Calculated properties

* L12 TaIr3 (space group Pm-3m), Cu substituting for Ir, 1 in 24: r²SCAN D(E) averaged from about 0.4 eV below to about 0.4 eV above EF 0.370 states/eV per atom
* InAu2AgSb2 (space group P-4m2), neutral V_Sb center (site 2 of 2), 24 atoms per supercell: GAM D(E) averaged from about 0.4 eV below to about 0.4 eV above EF 0.371 states/eV per atom
* SnHgCs2Te4 (space group I-42m), (100) slab, slab thickness = 13.5 Å: r²SCAN+D3(BJ) specific surface energy 0.27 J/m2
* Zr4HfSSe9 (space group Cm): PET-MAD-S 1.6+D3(BJ) (machine-learned potential) incompressibility 36 GPa
* Mo3Ti4 (space group Cm), (010) slab, slab thickness = 4.7 Å: optPBE-vdW (remark: doubtful: it includes the strain energy of another functional's geometry) specific surface energy 2.39 J/m2
* SnAgScS4 (space group Imma), Ge_Sn center, sublattice concentration 1/4: r²SCAN calculated electronic gap between occupied and empty levels 0.190 eV
* SnMnY2O6 (space group R3): r²SCAN+rVV10 largest local magnetic moment (spin contribution) 4.302 μB
* Pt2CoCr (space group I4/mmm), (100) slab, slab thickness = 5.6 Å: LDA (remark: not the ground state) net magnetization 1.19 Bohr magnetons per atom
* SmLu3S8 (space group P1): GGA-PBEsol V/N 18.8 Å^3/atom
* B3P2As (space group P3m1), neutral P vacancy (site 1 of 2), 24-atom cell: N12 (remark: doubtful: the cell, or its vacuum, may be too small for this result) total spin magnetic moment of the cell 0.999 μB, largest local magnetic moment (spin contribution) 0.311 μB
* Pd3InAs (space group P1): HSEsol D(E) averaged from about 0.4 eV below to about 0.4 eV above EF 0.298 states/eV per atom
* SnCd2Pd3Gd3 (space group Amm2): GGA-PBEsol net magnetization 2.40 Bohr magnetons per atom
* Ga2Ni2Sr (space group Cmme), Pd_Ni center (5-fold site), sublattice concentration 1/12: r²SCAN length of lattice vector a 6.024 Å, unit-cell parameter b 6.043 Å, cell length c 9.780 Å, ⟨dNN⟩ (dopant site, 5-fold coordination) 2.601 Å, relative change in volume per atom 1.148 %
* Al4GaN5 (space group Immm): LAK harmonic average of the effective mass of holes over crystal directions 0.671 m_0
* Nb3Al2C (space group P4132), Mn substituting for Nb, 1 in 12: GGA-PBEsol total spin magnetic moment of the cell 2.059 μB, largest local magnetic moment (spin contribution) 2.204 μB
* CuLaCa2 (space group P4mm): GGA-PBEsol D(E) averaged from about 0.4 eV below to about 0.4 eV above EF 1.144 states/eV per atom
* Sc2AlN (space group P63/mmc): PET-OMAD-S (machine-learned potential) elastic modulus C44 61.95 GPa, ν (Hill average) 0.231
* Zn3Hg2Se2Te3 (space group R3m), (11-20) slab, slab thickness = 4.3 Å: r²SCAN EA 3.62 eV
* IrSi (space group P2_1/c), (010) slab, slab thickness = 6.8 Å: r²SCAN+SOC D(E) averaged from about 0.2 eV below to about 0.2 eV above EF 0.311 states/eV per atom
* IrCoNi2Al4 (space group R-3m), Ru substituting for Ir, 1 in 4: r²SCAN+rVV10 (remark: doubtful: it includes the strain energy of another functional's geometry) substitution energy 0.25 eV
* Mo2WTa (space group Imm2), neutral W_Mo center (next to 2 Mo, 4 Ta and 2 W), 36 atoms per supercell: r²SCAN mean radial shift ⟨Δr⟩ of the defect's first neighbours (negative if inward) 0.004 Å, maximum host-atom displacement 0.008 Å
* TaTi5 (space group P-62m), (10-10) slab, slab thickness = 4.3 Å: GGA-PBEsol work function 3.37 eV
* SrCu2O3 (space group P2/m): r²SCAN V/N 13.3 Å^3/atom
* CoPtZn2 (space group Fm-3m): GGA-PBEsol length of lattice vector a 5.877 Å
* CuZrSi2 (space group P4/nmm), (100) slab, slab thickness = 5.5 Å: GGA-PBEsol work function 4.29 eV
* TiVO3 (space group R-3), N substituting for O, 1 in 24: HSE06 (remark: doubtful) calculated maximum bandgap in the neighbourhood of the Fermi energy 0.782 eV
* Ag8Au3, thin film exposing the (100) face, parent-cubic {510} orientation, thickness of about 9 Å, with replacement of the outermost silver by copper: GGA-PBEsol calculated band gap 0.00 eV
* Ta5Si3N (space group P63/mcm), neutral Si vacancy, 36-atom cell: HISS D(E) averaged from about 0.4 eV below to about 0.4 eV above EF 0.314 states/eV per atom
* Zr2S3 (space group P-31c), neutral S_i center, sulfur-rich, 40 atoms/cell: r²SCAN E_f 1.53 eV
* Zn3AuSr (space group I4mm), (100) slab, slab thickness = 6.4 Å: vdW-DF3-opt1 (remark: doubtful: it includes the strain energy of another functional's geometry) specific surface energy 0.94 J/m2
* W5NbTa2Ge2Si14 (space group P4mm), well-separated dopants: CHGNet 0.3.0 (machine-learned potential) pair interaction energy E_int (negative values indicate attraction) 0.007 eV
* SnZnCu2Se4 (space group Fmm2): HSE06 calculated band gap 0.65 eV; vs experimental value: SnZnCu2Se4 (tetragonal (kesterite or stannite), I-4): band gap = 0.95 eV (300 K, spectroscopic ellipsometry)